Calculated properties

## GaAlSbAs [R3m]
r2SCAN results
theoretical minimum direct energy gap: 0.837 eV

## (11-20) trigonal ScCuS2 surface [No. 156], 5.6 Å thick layer
PW91 results
theoretical band gap: 1.0 eV
expt.: bulk ScCuS2 (P3m1): band gap 2.05 eV (powder, diffuse reflection spectroscopy)

## (11-20) rhombohedral TlBiSeTe surface [No. 160], 8.7 Å thick layer
r2SCAN results
remark: doubtful: it includes the strain energy of another functional's geometry
γ_surf: 0.3 J/m²

## cubic double perovskite barium yttrium niobate
SevenNet-0 (machine-learned potential) results
E_form: -3.1 eV per atom